We ran r²SCAN on Cs3Cu2O5 (C2/m) and found that its computed E_g^dir is 0.94 eV.

When wurtzite magnesium telluride is calculated with r²SCANh, the computed E_g^dir is 3.65 eV, the computed band gap with SOC is 3.39 eV, the calculated density is 3.75 g/cc and the ΔE vs. competing phases is -542 meV per atom. When MgTe (P63mc) is measured, the band gap is 3.49 eV (β, wurtzite, direct) and the density is 3.85 g/cm³ (wurtzite).

We ran HSE on orthorhombic lanthanum lutetium oxide (Pnma, no. 62) and found that its computed E_g^dir is 6.36 eV, its calculated density is 8.19 g/cc and its ΔE vs. competing phases is 9 meV per atom. Experiment gives it an optical gap of 5.6 eV (at an unstated temperature, on a single crystal).

When monoclinic Na2HgS2 (C2/m, no. 12) is calculated with HSE, the computed E_g^dir is 3.51 eV.

When orthorhombic CsSnBr3 (Pnma) is calculated with HSE, the computed E_g^dir is 1.19 eV and the computed band gap with SOC is 0.87 eV.

We ran r²SCANh on rhombohedral strontium titanate (R-3, no. 148) and found that its computed E_g^dir is 5.11 eV and its calculated density is 4.64 g/cc. As measured, SrTiO3 (cubic perovskite) has a smallest direct gap of 3.75 eV (Γ-Γ). As measured, SrTiO3 (cubic, Pm-3m) has a density of 5.11 g/cm³.

We ran HSE on Na5Te3 (I4/m) and found that its computed E_g^dir is 2.23 eV.

We ran r²SCAN+rVV10 on monoclinic NaMnSi2O6 (C2/c, no. 15) and found that its computed E_g^dir is 1.04 eV.

When trigonal SrMg2As2 (P-3m1, no. 164) is calculated with HSE, the computed E_g^dir is 2.39 eV.

When Cs2Li2Al3Cl13 (P1) is calculated with HSE, the computed E_g^dir is 6.70 eV.

We ran HSE on (NO2)BiF6 (Cmmm) and found that its computed E_g^dir is 5.11 eV.

We ran HSE on monoclinic cesium lead iodide (P2_1/m, no. 11) and found that its computed E_g^dir is 2.88 eV.

When orthorhombic Na3FeO2 (Fmmm, no. 69) is calculated with r²SCAN, the computed E_g^dir is 0.67 eV.

We ran HSE on calcite-type gallium borate and found that its computed E_g^dir is 6.21 eV.

We ran r²SCAN on orthorhombic LiAlSi2O6 (Aea2, no. 41) and found that its computed E_g^dir is 5.73 eV.

When Cs2CoF6 (Fm-3m) is calculated with HSE, the computed E_g^dir is 3.85 eV.

When orthorhombic Rb3InSn4 (Cmcm, no. 63) is calculated with HSE, the computed E_g^dir is 1.11 eV.

We ran HSE on orthorhombic MnGeO4 (Pnc2, no. 30) and found that its computed E_g^dir is 3.08 eV.

We ran HSE on orthorhombic perovskite sodium tantalate (Pnma, no. 62) and found that its computed E_g^dir is 4.17 eV, its calculated density is 7.12 g/cc and its ΔE vs. competing phases is -51 meV per atom. In experiments on it, the band gap is 3.91 eV and the density is 7.127 g/cm³ (single crystal).

When orthorhombic WBr2Cl (Fddd, no. 70) is calculated with r²SCAN+U, the computed E_g^dir is 3.77 eV.

We ran HSE on tetragonal CdInGaTe4 (I-4, no. 82) and found that its computed E_g^dir is 1.79 eV.

We ran HSE on hexagonal TlLuS2 (P6_3/mmc, no. 194) and found that its computed E_g^dir is 2.90 eV.

We ran HSE on InOCl (Pmmn) and found that its computed E_g^dir is 4.27 eV.

When orthorhombic NaGaOS (Pmc2_1, no. 26) is calculated with r²SCAN, the computed E_g^dir is 3.45 eV.

When rhombohedral CaH(BH4) (R3, no. 146) is calculated with HSE, the computed E_g^dir is 4.93 eV.

When orthorhombic Cs2TeSe (Imm2, no. 44) is calculated with HSE, the computed E_g^dir is 2.24 eV.

We ran r²SCAN on triclinic LiLu3O5 (P-1, no. 2) and found that its computed E_g^dir is 4.71 eV.

We ran HSE on hexagonal NaBaAs (P-62m, no. 189) and found that its computed E_g^dir is 1.36 eV.

When rhombohedral cadmium metasilicate (R-3, no. 148) is calculated with r²SCAN, the computed E_g^dir is 3.24 eV. Measurements on CdSiO3 (P21/c) find a band gap of 5.1 eV (powder, 10 K, synchrotron UV-VUV luminescence excitation edge).

When NaLaS2 (P63mc) is calculated with HSE, the computed E_g^dir is 3.73 eV.

We ran HSE on rhombohedral Be2BCN (R3m, no. 160) and found that its computed E_g^dir is 3.58 eV and its calculated density is 2.69 g/cc.

We ran HSE on cubic Rb2KMoF6 (Fm-3m, no. 225) and found that its computed E_g^dir is 3.88 eV.